DFT results

RbI2Cl in R3m; DD-RSH-CAM with spin-orbit coupling; computed band-gap energy: 3.5 eV
LiNbO3-type ZnSnO3 in R3c; HSE06; computed band-gap energy: 3.2 eV; vs lab value: band gap = 3.4 eV
AgBaO$_3$Y in C2/m; r2SCAN; computed band-gap energy: 1.2 eV
Ga$_2$O$_7$Si$_3$ in Cmc2$_1$; HSE06; computed band-gap energy: 1.1 eV
BeCl$_4$K$_2$ in I$\bar{4}$2m; r²SCAN+rVV10; computed band-gap energy: 6.1 eV
thallium(I) hexafluoroantimonate (TlSbF$_6$) in R$\bar{3}$; G0W0 with spin-orbit coupling; computed band-gap energy: 7.8 eV
CuHgSeBr in Pmma; r²SCAN+D4; computed band-gap energy: 0.9 eV
silver aluminum oxide (AgAlO$_2$) in I$\bar{4}$2d; HSE06; computed band-gap energy: 2.3 eV; vs lab value: AgAlO2 (Pna21): band gap = 2.83 eV
F$_2$O$_2$Xe in Cmcm; HSE06; computed band-gap energy: 4.3 eV
InPaO4 in R-3m; HSE06; computed band-gap energy: 4.4 eV
F$_6$LuPbTl in F$\bar{4}$3m; HSE06; computed band-gap energy: 5.4 eV
yttrium trifluoride (YF$_3$) in P6$_3$/m; HSE06; computed band-gap energy: 10.4 eV
RbK3Nb4N8 in P-4; HSE06; computed band-gap energy: 3.1 eV
CuLiZn$_4$ in P$\bar{3}$m1; r2SCAN; computed band-gap energy: 0.0 eV
Na3PS4 in I-43m; HSE06; computed band-gap energy: 3.3 eV; vs lab value: Na3PS4 (P-421c): band gap = 4.05 eV (powder, UV-vis diffuse reflectance)
K2LiBAs2 in Cccm; r²SCAN+rVV10; computed band-gap energy: 1.2 eV